| crystal | space group | case | observed | method | remark | result |
|---|---|---|---|---|---|---|
| Sb4S5Cl2 | Pnma | - | volume 25.54 Å³/atom (diffraction) | r2SCAN+rVV10 | - | volume per atom 25.9 A^3/atom |
| LiAsTeO6 | P-31c | - | - | hybrid DFT (HSE06) | - | calculated lowest direct bandgap 4.91 eV; calculated electronic band gap Eg with SOC included 4.70 eV |
| Ga2Te2Se | Imm2 | - | Ga2Te2Se (defect zincblende, vacancies without long-range order, F-43m): band gap 1.27 eV (optical transmission and reflectance) | hybrid DFT (HSE06) | - | calculated energy band gap 1.90 eV |
| α-alane (AlH3) | - | - | - | DFT (r2SCAN) | - | total magnetic moment per atom 0.00 μB/atom |
| ZnCoFe4O8 | R3m | - | Co0.5Zn0.5Fe2O4 (alloy, Fd-3m): saturation moment per atom 0.8286 μB (nanostructure, 4 K, VSM to 10 T) | r2SCAN+U | - | largest site-resolved magnetic moment 3.97 μB; magnetization 1.01 T; energy change from FM to the most stable non-FM ordering -124 meV per magnetic atom |
| Bi3MnO7 | Pm | - | - | r2SCAN+U | - | volume per atom 13.9 A^3/atom |
| HfV2O6 | C2/m | - | - | hybrid DFT (HSE06) | - | formation energy -2.93 eV per atom |
| half-Heusler TiIrSb | - | - | - | DFT (r2SCAN) | - | volume per atom 19.3 A^3/atom |
| SrSiN2 | P2_1/c | (100) facet | - | r2SCAN+rVV10 | - | specific surface energy 0.84 J m-2 |
| FeZrSbO6 | P4_2nm | (110) facet | - | r2SCAN+U | - | E_vac − E_VBM 7.37 eV |
| ZrTaSb | I4/mmm | - | - | DFT (r2SCAN) | - | incompressibility 141 GPa |
| Mg4Mo2O9 | C2/c | - | - | r2SCAN+U | - | largest site-resolved magnetic moment 0.49 μB; magnetization 0.15 T; energy change from FM to the most stable non-FM ordering 1 meV per magnetic atom |
| orthorhombic MnFeP | - | - | - | DFT (r2SCAN) | - | theoretical density 6.78 g/cm3; decomposition energy (negative if stable) 36 meV per atom; energy of cohesion 4.26 eV per atom; DOS(EF) 0.19 per eV per atom |
| In2TeS2 | R3m | - | - | r2SCAN+rVV10 | - | total magnetic moment per atom 0.00 μB/atom |
| Ta3Al2C | P4_132 | - | - | PBEsol+DMFT at 600 K with a fixed double counting, paramagnetic | - | gap in the paramagnetic DMFT spectral function 0.0 eV; ratio of the DMFT effective mass to the band mass 1.10; DMFT electronic specific heat coefficient per formula unit 3.9 mJ/(mol K²); largest unscreened (instantaneous) local moment along one axis within DMFT 1.66 μB; largest long-lived local moment along one axis in paramagnetic DMFT 0.10 μB |
| Ti6CN2 | C2/m | - | - | DFT (r2SCAN) | - | volume per atom 12.8 A^3/atom |
| Sc3Cu2Ga | P-3m1 | - | - | DFT (r2SCAN) | - | total magnetic moment per atom 0.00 μB/atom |
| barium hydride bromide | P4/nmm | element: H, temperature: 900, vacancies: 2 | - | PET-MAD, by classical dynamics | an upper limit | log10 H self-diffusivity (or upper limit) in MD simulations with a universal machine-learned force field at T = 900 K and 2% H-site vacancy concentration -7.37 cm²/s; base-10 logarithm of the hydrogen ion conductivity (or its upper limit) at 900 K with 2% vacancies on the hydrogen sublattice from molecular dynamics using a universal machine-learning potential -2.83 S/cm |
| GdRhZn4 | P-6m2 | - | - | r2SCAN+rVV10 | - | calculated energy band gap 0.00 eV |
| BaMg2RhH8 | P4_2/mmc | (112) facet | - | DFT (r2SCAN) | - | workfunction 2.86 eV |
| LaMoO4 | C2/c | - | - | r2SCAN+U | - | incompressibility 132 GPa |
| CaZrN2 | R-3m | - | - | AFQMC on cohesion (against r2SCAN) | - | AFQMC correction to the cohesive energy 0.08 eV per atom |
| ReNi | P4/mmm | (101) facet | - | DFT (r2SCAN) | - | workfunction 5.30 eV |
| BaSr4Ti5O15 | P4/mmm | - | Ba0.2Sr0.8TiO3 (alloy, cubic perovskite, Pm-3m): density 5.317 g/cm³ (ceramic, X-ray (theoretical) density from measured unit cell volume, X-ray diffraction) | DFT (r2SCAN) | - | theoretical density 5.31 g/cm3; decomposition energy (negative if stable) 3 meV per atom; energy of cohesion 6.44 eV per atom |